DFT results

## tetragonal Ni$_4$(PO$_4$)$_3$ (No. 122)
r2SCAN+U+rVV10 results
remark: the magnetic order is undecided
largest atomic moment: 1.70 μB
magnetisation: 0.43 T
size of the spin polarisation at Fermi level: 100 %
lead of parallel spins over the best other order: 1 meV per magnetic atom

## tetragonal Cs$_5$AgO$_2$Te (No. 123)
HSE06 hybrid DFT results
computed least direct gap: 2.26 eV

## orthorhombic strontium calcium fluoride Sr$_2$CaF$_6$ (No. 71)
r2SCAN meta-GGA results
formation energy: -4.23 eV/atom

## monoclinic calcium gold silicide Ca$_2$AuSi$_2$(10-1) (No. 12)
r2SCAN meta-GGA results
surface energy: 0.91 J/m2

## Hg3ZnTe4 (I-42m)
HSE06 hybrid DFT results
computed band gap: 0.47 eV

## monoclinic Cs$_2$GeSe$_3$ (No. 12)
r2SCAN+rVV10 results
formation energy: -1.07 eV/atom

## alpha-rubidium azide(001)
r2SCAN+rVV10 results
surface energy: 0.37 J/m2

## hexagonal yttrium platinum boride YPt$_2$B(20-21) (No. 180)
r2SCAN meta-GGA results
surface energy: 1.83 J/m2

## orthorhombic titanium copper silicide TiCuSi(013) (No. 62)
r2SCAN meta-GGA results
surface energy: 2.07 J/m2

## C6H6O8N4 (P-1)
diffusion Monte Carlo on cohesion (with LDA's fixed nodes) results
cohesive energy by diffusion Monte Carlo: 4.41 eV per atom

## β-zirconium nitride iodide
r2SCAN+rVV10 results
bulk modulus: 51 GPa

## α-Sr$_2$CrO$_4$ (No. 139)
r2SCAN+DMFT at 600 K, paramagnetic results
instantaneous local moment by DMFT: 2.311 μB
lasting local moment by DMFT: 1.83 μB
paramagnet's gap by DMFT: 0.0 eV
measured: Sr2CrO4 (I4/mmm): band gap 0.3 eV (film, in-plane optical conductivity)

## 4H-barium ruthenate
r2SCAN meta-GGA results
formation energy: -2.06 eV/atom

## orthorhombic ordered Mg$_{0.5}$Cd$_{0.5}$Se (No. 31), light: 450, lifetime: 1, gap: HSE06, bands: semilocal, hole mobility: 10
AMSET (on r2SCAN's bands) results
remark: with an input set by hand
mobility of electrons in the cell: 202.3 cm²/(V s)

## tetragonal NiSbO$_4$ (No. 109)
r2SCAN meta-GGA results
shear modulus: 93 GPa
Young's modulus: 242 GPa

## RbK2Au3Sb2 (R-3m)
r2SCAN+rVV10 results
computed band gap: 1.13 eV

## tetragonal strontium titanium vanadium oxide Sr$_3$TiVO$_7$ (No. 107)
r2SCAN+U results
remark: the magnetic order is undecided
largest atomic moment: 0.76 μB
magnetisation: 0.00 T

## tetragonal intermetallic FeCo$_3$Ni$_3$ (No. 107)
r2SCAN meta-GGA results
formation energy: -0.03 eV/atom

## carobbiite (potassium fluoride)
HSE06 hybrid DFT results
computed least direct gap: 8.26 eV
measured: band gap 11.0 eV (NaCl structure, approximate value)

## rhombohedral rubidium barium bromide RbBaBr$_3$ (No. 161)
r2SCAN+rVV10 results
formation energy: -2.25 eV/atom

## triclinic GaSiO$_3$ (No. 1)
r2SCAN meta-GGA results
formation energy: -2.41 eV/atom

## tetragonal lithium holmium sulfide Li$_3$Ho$_5$S$_8$ (No. 139)
r2SCAN meta-GGA results
formation energy: -2.17 eV/atom

## Ruddlesden-Popper Ba$_2$ZrO$_4$ (No. 139)
G0W0 with spin-orbit coupling results
computed band gap: 5.21 eV

## orthorhombic calcium mercury selenide CaHgSe$_2$ (No. 31)
r2SCAN+rVV10 results
net magnetic moment: 0.00 μB/atom

## MgHgZn2Te4 (I-42m), (102) surface
r2SCAN+rVV10 results
surface energy: 0.39 J/m2

## orthorhombic intermetallic AuGa(210) (No. 62)
DFT (PBEsol) results
surface energy: 0.93 J/m2

## trigonal K$_8$Sb$_2$Se (No. 156)
diffusion Monte Carlo on cohesion (with LDA's fixed nodes, against r2SCAN) results
correction by diffusion Monte Carlo to the cohesive energy: 0.00 eV per atom

## rhombohedral Bi2Te3 (R-3m), no spin
r2SCAN+rVV10 results
density: 7.56 g/cm³
cohesive energy: 2.77 eV/atom
measured: Bi2Te3 (R-3m): cohesive energy 2.34 eV per atom (heats of formation); Bi2Te3 (hexagonal, R-3m): density 7.74 g/cm³ (298 K)

## monoclinic CaLaCoNbO$_6$ (No. 7)
r2SCAN meta-GGA results
net magnetic moment: 0.00 μB/atom

## hexagonal yttrium nickel germanide Y$_2$Ni$_{12}$Ge$_7$ (No. 174)
r2SCAN meta-GGA results
shear modulus: 53 GPa
Young's modulus: 143 GPa

## cubic intermetallic Ba$_3$LaAu$_4$ (No. 229)
r2SCAN meta-GGA results
volume: 30.0 Å³/atom

## monoclinic copper zinc aluminum selenide CuZn$_2$AlSe$_4$ (No. 8)
HSE06 hybrid DFT results
computed band gap: 1.72 eV